Calculated properties

Crystal & Space group & Case & Method & Remark & Result & experiment \\
\hline
Sc3Fe2RuGa9 & P4/mmm & - & DFT (r2SCAN) & - & current spin polarization P (maximized over direction) 4 %; maximal altermagnetic spin-splitting energy 0.57 eV; average altermagnetic spin splitting 0.102 eV; energy by which the lowest altermagnetic ordering is favored over its best non-AM competitor -10.8 meV per magnetic atom & - \\
SiO2 & P6222 & - & G0W0 with the Bethe-Salpeter equation (from r²SCAN) & - & lowest direct exciton energy (G0W0+BSE) 8.55 eV; computed excitonic binding energy entering the optical bandgap 1.14 eV & - \\
CuInO & P3 & - & DFT (r2SCAN) & - & mass per unit volume 7.80 g/cm³ & - \\
cupric chromate & Cmcm & - & r²SCAN+U & - & mass per unit volume 4.28 g/cm³ & - \\
Na$_{10}$Ni$_7$Al$_{12}$O$_{36}$ & C2/m & - & DFT (r2SCAN) & - & E$_{form}$ -2.29 eV/atom & - \\
Lu2RuO5 & P21/c & - & DFT (r2SCAN) & - & site magnetic moment (max.) 1.15 μ_B; volume magnetization μ$_{0M}$ 0.00 T; min(E$_{non}$-FM) − E$_{FM}$ -9 meV per magnetic atom & - \\
Ga$_2$RuO$_5$ & C2/c & - & DFT (r2SCAN) & - & site magnetic moment (max.) 0.96 μ_B; volume magnetization μ$_{0M}$ 0.00 T; min(E$_{non}$-FM) − E$_{FM}$ -176 meV per magnetic atom & - \\
Sr$_3$Sc$_2$O$_6$(11$\bar{2}$3) surface & R$\bar{3}$c & - & DFT (r2SCAN) & - & surface energy 1.30 J/m² & - \\
ZnHfF$_6$ & I4/m & spin-restricted & DFT (r2SCAN) & - & mass per unit volume 4.72 g/cm³; cohesive energy 4.99 eV/atom & - \\
copper(I) ferrite & R3c & - & r²SCAN+U & - & site magnetic moment (max.) 3.75 μ_B; volume magnetization μ$_{0M}$ 0.00 T; min(E$_{non}$-FM) − E$_{FM}$ -177 meV per magnetic atom & CuFeO2 (delafossite, rhombohedral, R-3m): saturation moment per atom 1.25 μB (powder, in a saturating field, 8 K, pulsed-field magnetization); CuFeO2 (R-3m): ordered moment 4.4 μB (for Fe, by neutron diffraction) \\
Ag$_2$Sn$_2$Te$_3$ & P2$_1$/c & - & r²SCAN+rVV10 & - & mass per unit volume 6.85 g/cm³; decomposition energy (negative if stable) 103 meV per atom; cohesive energy 3.07 eV/atom; electronic DOS g(E$_F$) 0.05 per eV per atom & - \\
YScO$_2$(O$_2$) & P$\bar{1}$ & - & DFT (r2SCAN) & - & E$_{form}$ -3.17 eV/atom & - \\
Co$_2$Ru$_5$ & Cmcm & - & DFT (r2SCAN) & - & mass per unit volume 11.52 g/cm³; decomposition energy (negative if stable) 26 meV per atom & - \\
AgBi$_2$SbO$_6$ & Pbcn & - & r²SCAN+rVV10 & - & atomic volume 14.8 Å^3/atom & - \\
BaAuInO$_4$ & Pnna & - & DFT (r2SCAN) & - & mass per unit volume 7.62 g/cm³; decomposition energy (negative if stable) 43 meV per atom; cohesive energy 4.40 eV/atom & - \\
ZrSnO3 & P21/c & - & r²SCAN+rVV10 & - & mass per unit volume 5.93 g/cm³; cohesive energy 6.43 eV/atom & - \\
strontium thioaluminate & I$\bar{4}$ & - & DFT (r2SCAN) & - & atomic volume 24.4 Å^3/atom & - \\
Ti$_3$MnFe$_2$C & Fd$\bar{3}$m & double counting: fixed, bands: pbesol, kelvin: 600 & PBEsol+DMFT at 600 K with a fixed double counting, paramagnetic & - & paramagnetic DMFT band gap 0.0 eV; effective mass enhancement from dynamical mean-field theory 1.78; Sommerfeld constant per formula unit calculated within DMFT 50.8 mJ/(mol K²); largest long-lived local moment along one axis in paramagnetic DMFT 1.06 μ_B; maximum DMFT instantaneous local moment √⟨m_z²⟩ 2.30 μ_B & - \\
V$_3$ZnN & Pm$\bar{3}$m & spin-restricted & DFT (r2SCAN) & - & E$_{form}$ -0.57 eV/atom & - \\
Na$_4$SrLa$_3$V$_6$W$_2$O$_{24}$ & C2 & - & DFT (r2SCAN) & the magnetic order is undecided & magnetic moment per atom 0.07 Bohr magnetons per atom & - \\
TiNb$_2$Fe$_2$Co$_2$Zn & P$\bar{4}$m2 & - & DFT (r2SCAN) & - & atomic volume 13.5 Å^3/atom & - \\
La$_3$Mg$_6$Sb$_7$O$_{28}$(001) surface & P$\bar{1}$ & - & DFT (r2SCAN) & may be polar & surface energy 1.53 J/m² & - \\
SrBi$_2$Se$_4$ & R$\bar{3}$m & spin-restricted & DFT (r2SCAN) & - & E$_{form}$ -0.95 eV/atom & - \\
LuYMgSnO6 & R3 & - & DFT (r2SCAN) & - & bulk elastic modulus 139 GPa & - \\
Cu$_2$AuSn & Pmmn & - & DFT (r2SCAN) & - & E$_{form}$ 0.01 eV/atom & - \\
MoMnC & Pmn21 & (111) surface & DFT (r2SCAN) & - & surface energy 2.35 J/m² & - \\
ScMg$_3$W$_6$Si$_8$ & P1 & - & DFT (r2SCAN) & - & mass per unit volume 8.67 g/cm³; decomposition energy (negative if stable) 75 meV per atom; cohesive energy 5.48 eV/atom; electronic DOS g(E$_F$) 0.34 per eV per atom & - \\
YBiCoS$_5$ & P2$_1$ & - & r²SCAN+rVV10 & - & E$_{form}$ -1.01 eV/atom & - \\
Ca2ZrO3 & P4/mmm & - & DFT (r2SCAN) & - & magnetic moment per atom 0.00 Bohr magnetons per atom & - \\
Cu3SnO5 & P212121 & - & r²SCAN+U & - & modulus of rigidity 49 GPa; Young's modulus E 132 GPa & - \\
Sn$_3$O$_2$(TeO$_3$) & Cmc2$_1$ & - & r²SCAN+rVV10 & - & computed bandgap 2.06 eV & - \\
YTi$_4$N$_5$ & P1 & - & DFT (r2SCAN) & - & mass per unit volume 5.40 g/cm³; decomposition energy (negative if stable) 90 meV per atom; cohesive energy 6.54 eV/atom; electronic DOS g(E$_F$) 0.36 per eV per atom & - \\